Calculated properties

Crystal  Space group  System  Functional  Remark  Result  lab value
HfS3  #11  two-dimensional crystal, 1-layer-thick film  DFT-PBEsol  -  calculated energy band gap 0.93 eV  bulk HfS3 (ZrSe3 type, P21/m): optical gap = 2.8 eV (optical absorption)
CoNiAl2  #4  -  DFT-PBE  doubtful: it includes the strain energy of another functional's geometry  E_form -0.51 eV atom⁻¹  -
Ga6P5As  #8  neutral Ga vacancy (site 3 of 6), supercell of 36 atoms  PBE+D3(BJ)  doubtful: the moment doesn't fit the electron count, so bands are partly filled on this k-mesh  total magnetization of the cell 0.530 μ_B; maximum local spin moment 0.052 μ_B  -
ZrTiO4  P2/c  -  DFT-PBEsol  -  unit-cell parameter a 5.477 Å; b lattice parameter 5.494 Å; c-axis length 5.760 Å; mass density 4.400 g/cm3; average nearest-neighbour interatomic distance 1.947 Å; β angle of the conventional unit cell 117.8 deg  ZrTiO4 (orthorhombic, Pbcn): density = 5.15 g/cm³ (theoretical density from unit cell)
ordered SnS1.75Se0.25  #6  P substitutional on S (site 5 of 5), doped with 7.14% phosphorus  PBE+D3  doubtful: the moment doesn't fit the electron count, so bands are partly filled on this k-mesh  total magnetization of the cell 0.630 μ_B; maximum local spin moment 0.290 μ_B  -
GdYBr6  #5  two-dimensional crystal, 1-layer-thick film  PBE+D3(BJ)  -  calculated energy band gap 2.35 eV  -
L12 Ag3Au  #221  -  PW91  doubtful: it includes the strain energy of another functional's geometry  alloy formation energy referenced to the Fm-3m phases of gold and silver -46.03 meV atom⁻¹  -
TaNbGeSe  #1  -  DFT-PBE  -  E_form -0.43 eV atom⁻¹  -
ordered GaAs0.75P0.25  #215  neutral As antisite on the Ga site, supercell of 32 atoms  HSE06@PBE  -  calculated largest eigenvalue gap in the neighborhood of the Fermi level 0.742 eV; calculated HOMO-LUMO gap 0.742 eV  GaAs0.75P0.25 (alloy, F-43m): band gap = 1.72 eV (film, photoluminescence)
InGaSeTe  -  neutral Se antisite on the Te site in a sheet, supercell of 36 atoms  DFT-PBEsol  doubtful  ionization potential 5.03 eV  -
ordered Cd0.5Zn0.5S  #156  -  DFT-PBEsol  -  unit-cell parameter a 3.932 Å; c-axis length 6.519 Å; mass density 4.602 g/cm3; average nearest-neighbour interatomic distance 2.371 Å; shortest interatomic distance d_min 2.315 Å  -
Pb7SbS8  #8  distant dopant pair  RPBE  -  calculated largest eigenvalue gap in the neighborhood of the Fermi level 0.303 eV; calculated HOMO-LUMO gap 0.000 eV  -
Hf4N3  #69  -  PET-OMat-S (machine-learned potential)  -  atomic volume 13.3 A^3/atom  -
(100) Ti3VCN surface  #44  8.1-Å-thick slab  DFT-PBE  -  workfunction 3.45 eV  -
(10-10) wurtzite ZnSe surface  #186  3.5-Å-thick slab  DFT (LDA)  doubtful: it includes the strain energy of another functional's geometry  surface energy per unit area 0.40 J/m²  ZnSe (F-43m): surface energy = 0.6 J/m² ((110) face, fracture energy, fracture experiments)
(0001) Pt2Sn3 surface  #194  19.5-Å-thick slab  DFT (LDA)  -  workfunction 4.23 eV  -